DFT-PBEsol gives NaCaCl$_{3}$ (Cmcm) a volume of 26.4 A^3/atom. DFT-r2SCAN gives Ba$_{2}$AuP (R$\bar{3}$m) a volume of 36.8 A^3/atom. r²SCAN+rVV10 predicts that Cs$_{2}$Rh$_{3}$Nb$_{3}$Te$_{12}$ (P1) has a volume of 34.0 A^3/atom. DFT-r2SCAN predicts that MoCrBH (P4/mbm) (no spin) has a volume of 8.6 A^3/atom. HSEsol gives K2LiAlP2 (Ibam) a volume of 22.4 A^3/atom. r²SCANh gives LiAsO$_{3}$ (R3c) a volume of 8.4 A^3/atom. When LiAsO3 (R-3) is measured, the volume is 9.48 Å³/atom (diffraction). r²SCANh predicts that NaInSe$_{2}$ (I$\bar{4}$2d) has a volume of 30.2 A^3/atom. Experimentally, NaInSe2 (R-3m) has a volume of 23.79 Å³/atom (diffraction). DFT-HSE06 gives CeFeO$_{3}$ orthoferrite a volume of 12.0 A^3/atom. r²SCAN+rVV10 predicts that CsLiCl$_{2}$ (P$\bar{4}$m2) has a volume of 27.0 A^3/atom. vdW-DF3-opt2 predicts that Bi$_{2}$ZnTiO$_{6}$ (Cm) has a volume of 14.0 A^3/atom. DFT-r2SCAN predicts that Ti$_{3}$Se$_{4}$ (P6$_{3}$/m) has a volume of 21.7 A^3/atom. r²SCAN+rVV10 gives CsLiWS$_{4}$ (I$\bar{4}$) a volume of 28.0 A^3/atom. r²SCAN+U gives Cu$_{2}$Mn$_{3}$F$_{10}$ (P$\bar{1}$) a volume of 12.7 A^3/atom. DFT-r2SCAN predicts that Ta$_{3}$Ni$_{4}$ (I4/mmm) has a volume of 13.7 A^3/atom. r²SCAN+rVV10 gives KAlS$_{2}$ (I$\bar{4}$) a volume of 24.4 A^3/atom. DFT-r2SCAN gives Cs2RhN2 (P-3m1) a volume of 28.0 A^3/atom. DFT-HSE06 predicts that NaY(CO$_{3}$)$_{2}$ (R3m) has a volume of 11.5 A^3/atom. DFT-r2SCAN predicts that TiNi$_{2}$Be$_{3}$ (Pmn2$_{1}$) has a volume of 9.8 A^3/atom. r²SCAN+rVV10 predicts that ScHfBe4C4 (P-3m1) has a volume of 9.1 A^3/atom. r²SCAN+rVV10 predicts that NaBiSe$_{2}$ (R$\bar{3}$m) has a volume of 26.3 A^3/atom. r²SCAN+rVV10 predicts that CuPdTi2Se4 (C2/m) has a volume of 17.8 A^3/atom. DFT-r2SCAN predicts that GdBeSi (P6$_{3}$/mmc) has a volume of 18.0 A^3/atom. DFT-r2SCAN gives MnFeRhP (I$\bar{4}$) a volume of 12.9 A^3/atom. rev-vdW-DF2 gives TaI$_{2}$Br$_{3}$ (Pmmn) a volume of 40.3 A^3/atom.